First-principles data

crystal  symmetry  case  expt.  theory  remark  result
CsBrF₆  R3̄  ε_[0001] = -0.75%, uniaxial  -  DFT (PBEsol)  -  frequency of the lowest Γ-point optical mode (negative values denote imaginary frequencies) 39.07 cm⁻¹; orientationally averaged electronic relative permittivity εr,∞ 2.403; directionally averaged long-wavelength refractive index 1.550; extraordinary minus ordinary refractive index 0.025
HfNbN2  P-6m2  +2% uniaxial strain along [11-20]  -  DFT (PBEsol)  -  frequency of the lowest Γ-point optical mode (negative values denote imaginary frequencies) 132.8 cm⁻¹
LiSr2CBr  P4/mmm  -  -  PET-OMAD-S (machine-learned potential)  -  frequency of the lowest Γ-point optical mode (negative values denote imaginary frequencies) 18.05 cm⁻¹
Ge3N4  I-43d  -  Ge3N4 (Fd-3m): refractive index 2.4 (Brillouin scattering combined with laser ultrasonics)  DFT (PBEsol)  -  frequency of the lowest Γ-point optical mode (negative values denote imaginary frequencies) 141.8 cm⁻¹; orientationally averaged electronic relative permittivity εr,∞ 5.747; directionally averaged long-wavelength refractive index 2.397; extraordinary minus ordinary refractive index 0.000
CuCo  P6̄m2  -  -  DFT (PBE)  -  frequency of the lowest Γ-point optical mode (negative values denote imaginary frequencies) 114.6 cm⁻¹
naquite (FeSi)  -  -  -  DFT (PBEsol)  -  frequency of the lowest Γ-point optical mode (negative values denote imaginary frequencies) 212.6 cm⁻¹
W₂MoS₆  P3m1  -1.5% biaxial strain parallel to (0001)  -  GFN1-xTB (tight binding)  doubtful: it relaxed to a cell whose proportions differ from the given one's by over 8%  frequency of the lowest Γ-point optical mode (negative values denote imaginary frequencies) 21.00 cm⁻¹
Mo₂Ti₂CN₃  P3m1  -  -  MACE-MPA-0 (machine-learned potential)  -  frequency of the lowest Γ-point optical mode (negative values denote imaginary frequencies) 68.43 cm⁻¹